First-principles data

formula	space group	system	functional	remark	result	experiment
ZrTiNbN3	Imm2, no. 44	-	PBEsol	-	atomic volume 10.6 Å^3/atom	-
AuSiAs	F-43m	-	PBEsol	-	atomic volume 19.5 Å^3/atom	-
cubic perovskite PbZrO3	-	-	PBEsol	-	density ρ 8.104 g cm⁻³; ⟨d_NN⟩ 2.242 Å; lattice constant a 4.140 Å; average distance from the Zr site to its 6 nearest neighbors 2.070 Å	density 7.9826 g/cm³ (cubic perovskite, 520 K, X-ray density from lattice constant), a = 4.16 Å (cubic perovskite, paraelectric, 523 K)
MgZnHf2O6	R3, no. 146	-0.8% isotropic strain within the (0001) plane	PBEsol	doubtful	orientationally averaged effective hole mass (harmonic average) 2.115 mₑ	-
MoPtSi	F-43m, no. 216	-	r2SCAN	-	lowest q = 0 optical phonon frequency ν_opt (minus sign if imaginary) 216.2 1/cm	-
SiO2	C2221	+2% biaxial strain in the (001) plane	HSE06@PBE	-	computed direct band gap 7.421 eV	unstrained SiO2 (P42/mnm): optical gap 8.75 eV (single crystal, 290 K, optical absorption threshold)
L10 PdPt	-	-	revPBE	-	density of states within about 0.2 eV of the Fermi energy 1.938 states/eV per atom; avg. Fermi velocity v_F 3.121 10⁵ m/s	-
Li6TeO6	R-3, no. 148	+1.2% isotropic strain within the (0001) plane	PBE	-	strain energy per atom 1.026 meV atom⁻¹; ⟨σ_∥⟩ (tension positive) 1.633 GPa	-